Computed values

Compound	Space group	Case	experiment	Functional	Remark	Result
gadolinium arsenide (GdAs)	Fm-3m, #225	-	a = 5.86 Å	AM05	-	lattice constant a 5.809 Å
wulfenite (lead molybdate)	I41/a, #88	-	bulk modulus = 72 GPa	PET-OMAD, Reuss's bound at 300 K, on a structure that the potential relaxed and DFT didn't	-	bulk modulus 64 GPa
brucite magnesium hydroxide	P-3m1, #164	-	C11 = 156.7 GPa (brucite, trigonal, single crystal, 300 K, Brillouin scattering), C12 = 44.4 GPa (brucite (CdI2-type, trigonal), single crystal, 300 K, Brillouin spectroscopy), C13 = 12 GPa (brucite, trigonal, single crystal, 300 K, Brillouin scattering), C33 = 46.3 GPa (brucite, trigonal, single crystal, 300 K, Brillouin scattering), C44 = 21.7 GPa (brucite, trigonal, single crystal, 300 K, Brillouin scattering)	revPBE	from a calculation that gave no moduli	elastic constant C11 116 GPa; elastic constant C12 32.2 GPa; elastic constant C13 0.7 GPa; elastic constant C33 0.3 GPa; elastic constant C44 4.8 GPa; elastic constant C66 41.9 GPa
Ti3SiC2	P63/mmc	-	longitudinal speed of sound = 9000 m/s, transverse speed of sound = 5570 m/s (312 MAX phase), Debye temperature = 784 K (312 MAX phase, from elastic constants)	revPBE	-	longitudinal speed of sound 9.00 km/s; transverse speed of sound 5.53 km/s; Debye temperature 788 K
tetragonal CsPb2Br5	I4/mcm, #140	-	bulk modulus = 11.5 GPa (tetragonal layered, high-pressure diffraction)	vdW-DF3-opt2	-	bulk modulus 19 GPa
YCo3B2	P6/mmm, #191	-	-	rev-vdW-DF2	-	net magnetic moment 0.00 μB/atom
Lu5In3	P63/mcm, #193	-	-	HSE	-	lattice constant a 8.885 Å; lattice constant c 6.436 Å
C15 Laves phase CeIr2	-	-	-	r2SCAN+rVV10	-	spin moment of Ce 0.28 μB
zirconium tetrachloride (ZrCl4)	P2/c, #13	-	formation enthalpy = -980.5 kJ/mol, or -2.032 eV/atom (single crystal, 298 K)	rev-vdW-DF2	-	formation energy -1.99 eV/atom
OsSb2	Pnnm	-	formation enthalpy = -22.2 kJ/mol, or -0.0767 eV/atom (powder, high-temperature direct synthesis calorimetry)	PBE+D3	-	formation energy -0.04 eV/atom
sodium hexatitanate (Na2Ti6O13)	C2/m, #12	-	volume = 12.20 Å³/atom (diffraction)	LDA	-	volume 11.7 Å³/atom
CuNb3O8	P21/c	-	a = 7.536 Å (powder X-ray diffraction, on the paper's own axes)	GGA-PBEsol	-	lattice constant a 7.482 Å; lattice constant b 5.036 Å; lattice constant c 15.218 Å; cell angle β 107.44 degrees
LiFePO4	Pnma	-	-	PBEsol+U	on the crystal relaxed again in that, with a U of 3.5 eV on Fe	static dielectric constant 8.8
CsDyCdSe3	Cmcm, #63	-	a = 4.242, b = 15.827, c = 11.083 Å (153 K, diffraction, on the paper's own axes)	GGA-PBE	-	lattice constant a 4.301 Å; lattice constant b 16.368 Å; lattice constant c 11.188 Å
Pb4(BO3)2(SO4)	P21/c, #14	-	band gap = 4.03 eV (monoclinic)	HSE06+D3	-	calculated band gap 4.18 eV
Ba3Dy2P4S16	Pbcn	-	volume = 24.72 Å³/atom (293 K, diffraction)	r2SCAN0	-	volume 25.2 Å³/atom
NH4Cl	P-43m	-	-	r²SCAN	-	isotropic shear modulus 14.3 GPa; isotropic Young's modulus 36.2 GPa; isotropic Poisson's ratio 0.271; elastic constant C11 47.4 GPa; elastic constant C12 15.8 GPa; elastic constant C13 15.8 GPa
Cs2CdGe3Se8	P212121, #19	r2SCAN+rVV10 optimized structure	band gap = 2.49 eV (orthorhombic)	r2SCANh	-	calculated band gap 2.41 eV
Pb2MnO4	P-421c, #114	-	volume = 14.98 Å³/atom (diffraction)	B3LYP	-	volume 16.1 Å³/atom
URu2Si2	I4/mmm, #139	-	a = 4.124, c = 9.582 Å (body-centred tetragonal)	BEEF-vdW	-	lattice constant a 4.174 Å; lattice constant c 9.592 Å
Heusler Co2FeGa	-	-	-	OFR2	-	spin moment of Co 1.24 μB; spin moment of Fe 2.79 μB
monoclinic copper germanium sulfide	Cc, #9	-	band gap = 1.65 eV (powder, 295 K, quantum-efficiency edge)	r2SCANh	-	calculated least direct gap 1.17 eV
CsCl-type TlBr	Pm-3m	-	longitudinal speed of sound = 2.142 km/s (CsCl type, single crystal, 298 K, Hill average of single-crystal constants, ultrasonic pulse), transverse speed of sound = 1.096 km/s (CsCl type, single crystal, 298 K, Hill average of single-crystal constants, ultrasonic pulse), Debye temperature = 115.6 K (CsCl type, single crystal, 298 K, from elastic constants, Hill average of single-crystal constants, ultrasonic pulse)	SCAN	-	longitudinal speed of sound 2.32 km/s; transverse speed of sound 1.19 km/s; Debye temperature 125 K
perovskite calcium stannate	-	-	-	r2SCAN0	-	calculated least direct gap 5.71 eV
CsSbS2	P21/c, #14	-	volume = 32.64 Å³/atom (diffraction)	HSE06+D3	-	volume 30.7 Å³/atom
full-Heusler Ru2VGe	-	-	-	BEEF-vdW	-	spin moment of V 1.00 μB
bismuth-I	-	-	bulk modulus = 31.3 GPa (cast)	LDA, Reuss's bound, as under hydrostatic pressure	-	bulk modulus 42 GPa
Sr2ZnSn2OS6	P-421m, #113	r2SCAN-optimized structure	band gap = 3.52 eV (tetragonal)	G₀W₀@r2SCAN	-	calculated least direct gap 3.79 eV
B35 iron germanide	-	-	FeGe (P213): volume = 12.89 Å³/atom (diffraction)	GGA-PBEsol	-	volume 13.8 Å³/atom
Nd3Ga3Ge2O10S3	P-62c, #190	-	-	rVV10	-	volume 15.9 Å³/atom
NaCl-type strontium sulfide	-	r2SCAN+rVV10 optimized structure	band gap = 4.3 eV (rock salt, indirect)	r2SCAN+rVV10 with independent particles and HSE06's gap, where absorption reaches 1 per μm	by direct transitions alone, 0.52 eV above the indirect gap	calculated optical gap 3.97 eV
cadmium chloride (CdCl2)	R-3m, #166	-	-	r²SCAN	the highest polar mode's	TO phonon at Γ 207 cm⁻¹